Simulation summary

1. MoWS4 (#187), [1-100] axis strained uniaxially by +1%: GGA-PBE theoretical band gap 0.78 eV; vs measured: unstrained MoWS4 (alloy, P63/mmc): band gap = 1.4 eV (photoluminescence at ambient conditions)
2. NaAgPdH4 (I-4m2): GGA-PBE formation energy -0.02 eV/atom
3. In4PAs2Sb (#8): GGA-PBEsol bulk modulus 54 GPa
4. Ruddlesden-Popper barium orthostannate, under biaxial strain of +1.5% in the (001) plane: GGA-PBEsol (remark: without LO-TO splitting) highest zone-center phonon frequency 543 cm-1
5. GeSb2S4, two-dimensional crystal, cell parameters taken from GeSb2Se4: rev-vdW-DF2 mean distance to the nearest neighbour 2.689 Å, height between the outermost atoms 9.656 Å, mean distance from the S site to its first shell of neighbours 2.757 Å
6. VNb2Ti2N5 (#160), under biaxial strain of +0.5% in the (0001) plane: LDA strain normal to the (0001) plane -0.458 %
7. Ru2Ba3LiO9 (#194): HSE (remark: not the ground state) net magnetic moment 0.33 μB/atom
8. MnCo2Al (I4/mmm): GGA-PBEsol volume 11.1 Å³/atom
9. Al5GaV6 (#12): PET-OMAD-S (machine-learned potential) (remark: doubtful: it relaxed to a cell whose proportions differ from the given one's by over 8%; without LO-TO splitting) highest zone-center phonon frequency 409 cm-1
10. NiAs-type titanium monosulfide, [0001] axis strained uniaxially by +0.8%: GGA-PBEsol volume 14.3 Å³/atom; vs measured: unstrained TiS (P63/mmc): volume = 15.18 Å³/atom (diffraction)
11. TiHfS4 (#115): GGA-PBE volume 19.4 Å³/atom
12. PdNi (#164): GGA-PBE net magnetic moment 0.47 μB/atom
13. Ni4PdCo5 (#156): GGA-PBEsol volume 10.9 Å³/atom
14. V2Zr3HfN6 (#164): WC (remark: doubtful) density of states within about 0.4 eV of the Fermi level 0.630 states/eV per atom
15. SnCdSe2, sheet, +0.75% uniaxial strain along a shortest lattice vector: GGA-PBE (remark: doubtful) electron affinity 4.17 eV
16. InSbSeTe2 (Imm2), +1.2% biaxial strain in the (001) plane: SevenNet-l3i5 (machine-learned potential) energy relative to the unstrained cell 1.477 meV/atom, mean in-plane stress, positive in tension 0.629 GPa
17. Al2TiYO6 (#121): GGA-PBE density 4.833 g/cm³, mean distance to the nearest neighbour 1.952 Å, lattice constant a 5.168 Å, lattice constant c 7.378 Å, mean distance from the Ti site to its 4 nearest neighbours 2.132 Å
18. Cd2KRbF6 (#225): vdW-DF2 theoretical smallest direct gap 3.096 eV
19. rhombohedral germanium telluride: r²SCAN+rVV10 volume 27.1 Å³/atom; vs measured: GeTe (Fm-3m): volume = 26.81 Å³/atom (diffraction)
20. marcasite-type ruthenium diarsenide (#58): PET-OMAD-S+D3(BJ) (machine-learned potential) shear modulus (Hill average) 106.0 GPa, Young's modulus (Hill average) 261.3 GPa
21. Rh2ThSi2 (#139): GGA-PBEsol density of states within about 0.2 eV of the Fermi level 0.513 states/eV per atom
22. Zn2As2O7 (zinc pyroarsenate) (#12), under biaxial strain of +2% in the (010) plane: r²SCAN theoretical smallest direct gap 2.962 eV
23. Bi2LuO4Cl (#123), under biaxial strain of -0.5% in the (001) plane: PET-OMat-S+D3(BJ) (machine-learned potential) energy relative to the unstrained cell 0.639 meV/atom, mean in-plane stress, positive in tension -1.283 GPa
24. Ti3N2O3 (Cmc21), +1.6% biaxial strain in the (001) plane: PET-OMat-S (machine-learned potential) energy relative to the unstrained cell 6.641 meV/atom, mean in-plane stress, positive in tension 5.568 GPa